Simulation summary

Formula; Symmetry; Case; experiment; Functional; Remark; Result
Eu8O9Br2; P-3m1; -; -; PBE; -; "density 7.00 g/cm³; energy above competing phases 95 meV/atom; cohesive energy 5.17 eV/atom; states at Fermi level 2.22 per eV per atom"
Ba4Cd3O4S3; R3m; -; -; HSE06; -; calculated band gap 2.93 eV
CeFeSi-type TiTbGe; -; -; ordered moment = 9 μB (for Tb, 2 K, neutron powder diffraction); PBE; 4f moments left out; "largest atomic moment 0.38 μB; magnetisation 0.04 T; size of the spin polarisation at Fermi level 18 %; lead of parallel spins over the best other order 8 meV per magnetic atom"
La8C11N22I2; #12; -; -; r2SCAN+rVV10; -; "density 4.45 g/cm³; energy above competing phases 3 meV/atom; cohesive energy 6.28 eV/atom"
Ag2CsTeCl; #107; -; -; r²SCAN; -; "density 5.37 g/cm³; cohesive energy 2.83 eV/atom"
PdLaSi3; #107; -; -; r2SCAN+rVV10; -; net moment 0.00 μB/atom
CaCu2P2; I4/mmm; -; -; r²SCAN; -; "density 4.90 g/cm³; energy above competing phases 14 meV/atom; cohesive energy 3.98 eV/atom; states at Fermi level 0.251 per eV per atom"
InK3Br3Cl; #221; -; -; PBEsol; -; "change of the gap with temperature near 300 K at a fixed lattice -1.588 meV/K; electronic permittivity in PBEsol 3.8; mean energy of the polar phonons in PBEsol 12 meV"
CuK2Sb; #63; -; -; PBE; -; volume 33.4 Å³/atom
GaZnIr3Cr; #129; -; -; r²SCAN; -; energy of formation -0.33 eV/atom
NbLi2CsS4; #121; -; -; HSE06; -; calculated least direct gap 3.06 eV
Lu2Rh3Sn; P63/mmc; -; -; r²SCAN; -; energy of formation -0.86 eV/atom
FeBaSi2O6; #83; -; -; r2SCAN+U; -; energy of formation -2.89 eV/atom
SiO2; #119; -; SiO2 (phase not stated): band gap = 8.8 eV; PBE; -; calculated band gap 5.65 eV
Ca2SiO4; #186; -; Ca2SiO4 (β (larnite), P21/c): formation enthalpy = -2304.8 kJ/mol (298 K); r²SCAN; -; energy of formation -3.09 eV/atom
BeKP; #12; -; -; r2SCAN+rVV10; -; volume 22.2 Å³/atom
MgBaS2; #63; -; -; G0W0 with the Bethe-Salpeter equation (from r2SCAN); estimated for the indirect exciton, with the direct one at 3.94 eV; calculated optical gap by G0W0 and the Bethe-Salpeter equation 3.79 eV
ordered Rb0.5Na0.5CuO2; #2; -; -; r2SCAN+rVV10; -; bulk modulus 53 GPa
Li2ThN2; P-3m1; -; -; PBEsol, harmonic; -; "lowest optical phonon at Γ (negative if imaginary) by PBEsol 227 cm⁻¹; highest phonon at Γ without the LO shift by PBEsol 536 cm⁻¹; lowest phonon among the waves that double the cell (negative if imaginary) by PBEsol 56 cm⁻¹; most imaginary phonon (negative, or 0 if there is none) by PBEsol -61 cm⁻¹; top of the phonon spectrum by PBEsol 650 cm⁻¹"
Os2BaNaO6; #123; -; -; r²SCAN; -; "shear modulus 86 GPa; Young's modulus 225 GPa"
RbCdCO3F; #187; -; optical gap = 5.05 eV (powder, diffuse reflectance); r²SCAN; -; calculated band gap 2.43 eV
LaB3O6; #146; NSP calculation; -; PBE; -; calculated band gap 4.51 eV
CrMn3Cd2O8; #148; -; -; r²SCAN; the magnetic order is undecided; net moment 0.50 μB/atom
ZrFe3Sr4O12; #204; -; -; PBE; -; volume 12.4 Å³/atom